compound  space group  system  experiment  theory  result
Ba2Ag2Sn  No. 15  -  -  r2SCAN+rVV10  plasma frequency along the a axis 0.99 eV; ω_p,b 0.74 eV; ω_p (E ∥ c) 1.04 eV; largest plasma energy ħω_p along any direction 1.16 eV
ferrous pseudobrookite (FeTi2O5)  -  -  -  r2SCAN+U  phonon mean free path at 50% cumulative lattice thermal conductivity at 300 K (BTE, r2SCAN+U) 54.2 nm; Γ_4ph/Γ_total of heat-carrying phonons at 300 K (r2SCAN+U, BTE) 8.3 %
Ag3PSe4  No. 31  -  -  DD-RSH-CAM with spin-orbit coupling  offset of the lowest direct gap above the band gap calculated with DD-RSH-CAM 0.13 eV
NiWO4  P2/c  -  bulk modulus 137 GPa (monoclinic wolframite, powder, high-pressure synchrotron XRD)  r2SCAN+U  bulk modulus B 175 GPa
Ag2SiTe2Se  No. 36  -  -  DFT (r2SCAN)  bulk modulus B 46 GPa
Ba2Ta2O7  No. 63  carriers: electrons  -  HSE06 without spin-orbit coupling, at 300 K  n-type DOS effective mass m_d* from non-SOC HSE06 bands 1.58 m0
rutile SnO2  No. 136  -  -  hybrid DFT (HSE06)  net spin moment 0.00 μB per atom
Cd3BeSe4  I-42m  carriers: holes  -  PBEsol, with the gap widened to HSE06's  electronic dielectric constant with a scissor shift to the HSE06 band gap 6.2; ε_static (E_g widened to the HSE06 value) 9.9